Simulation summary

At the PBEsol level, NbTaAs₂O₁₀ (P4mm) (remark: doubtful: it includes the strain energy of another functional's geometry) shows a heat of formation of -2.0 eV per atom. According to r²SCAN, a CoRuSi₂(001) slab (P2₁) (9.1 Å thin film) (remark: doubtful: it includes the strain energy of another functional's geometry) has a surface energy σ of 2.2 J m⁻². According to LDA, a 2D sheet of MgBrI (P3m1) (2-layer-thick film) has a computed E_g of 3.2 eV. According to PET-OMat-S (machine-learned potential), the neutral V_N defect in 2H-AlN (Al-rich limit, 36-atom supercell) has an E_form of 1.6 eV. At the PBEsol level, WHfO₄ (Pc) shows a Hf–neighbour distance averaged over the 7 closest atoms of 2.123 Å. At the PBEsol level, the (11-20) surface of MgGePAs (R3m) (4.0 Å film) shows a computed smallest direct gap of 1.286 eV. Experimentally, WS2 (R3m) has a volume of 17.74 Å³/atom (diffraction). According to SevenNet-l3i5+D3(BJ) (machine-learned potential), WS2 (Cm) has a volume of 17 Å³ per atom. At the PBEsol level, a Pb₂SnSe₂Te(100) slab (Immm) (8.7 Å thin film) shows a CBM depth below vacuum of 3.9 eV. According to PBE+D3(BJ), a 2D sheet of t-SnBaF₄ (2-layer-thick film) has a valence band maximum below the vacuum level of 5.6 eV. At the WC level, a (001)-oriented slab of MgO (~10 Å thick) shows a CBM depth below vacuum of 1.1 eV. Experiment gives FeNaO2 (β, Pna21) an ordered moment of 4.2 μB (for Fe, 290 K). At the RPBE level, FeNaO₂ (R-3m) shows an average DOS within approximately ±0.2 eV of the Fermi level of 0.678 states/eV per atom, a Fermi velocity averaged over the Fermi surface of 0.544 10⁵ m/s, a degree of spin polarisation around E_F of -100 % and a maximum site-projected spin moment of 0.857 μ_B. According to rSCAN, a Na₂BrF(110) slab (P4/mmm) (5.6 Å thin film) has a CBM depth below vacuum of 1.8 eV. Experiment gives NbS2 (phase not stated) a formation enthalpy of -356 kJ/mol (298.15 K). According to PBE+D3(BJ), 3R-NbS2 (R3m) has a heat of formation of -1.2 eV per atom. At the PBEsol level, a ZnMgO₂(10-10) slab (R-3m) (5.2 Å thin film) shows a CBM depth below vacuum of 3.4 eV. At the SCAN level, a neutral Zr vacancy in ZrW2 (Fd-3m) (24-atom cell) shows an average DOS within approximately ±0.4 eV of the Fermi level of 0.735 states/eV per atom. At the LDA level, Co substituting for Pt (site 2 of 3) in Pt3PdSi4 (Pm) (under +1.5% of biaxial strain in the (010) plane (on the ordered crystal's own axes), 16.7% Co) shows an average DOS within approximately ±0.4 eV of the Fermi level of 0.260 states/eV per atom. According to HSEsol, TiHf₂SrBa₂O₉ (Cmmm) has a computed E_g of 4.0 eV. According to rVV10, a sheet of GeSb2SeTe3 (R3m) (1 layer) (remark: doubtful) has a CBM depth below vacuum of 4.2 eV. At the r2SCAN+D3(BJ) level, the Sb_Se defect in Bi₂O₂Se (I4/mmm) (1 out of 5) shows a computed maximum bandgap in the neighbourhood of the Fermi energy of 0.242 eV and a computed energy gap between occupied and unoccupied states of 0.000 eV. At the PBEsol level, a neutral C vacancy (site 2 of 3) in Si7C3Ge4 (R3m) (42-atom cell) shows a displacement d_max of the most displaced host atom of 1.287 Å. According to r2SCAN+rVV10, a 2D sheet of CrBr₂ (C2/m) (2-layer-thick film) (remark: not the ground state) has a valence band maximum below the vacuum level of 5.3 eV. At the LDA level, Pt₂SSe₃ (Cm) shows a volume of 19 Å³ per atom. At the LAK level, Co₅Ru₂Ge₂Si₂ (P3m1) shows an average DOS within approximately ±0.4 eV of the Fermi level of 0.690 states/eV per atom, a degree of spin polarisation around E_F of -31.07 % and a maximum site-projected spin moment of 2.125 μ_B. According to PET-OMAD-S (machine-learned potential), Ga substituting for Ge (next to 6 Co and 3 Ti) in Ti3Co3Ge2Si (P3) (1 in 6) has a substitution energy of 0.5 eV.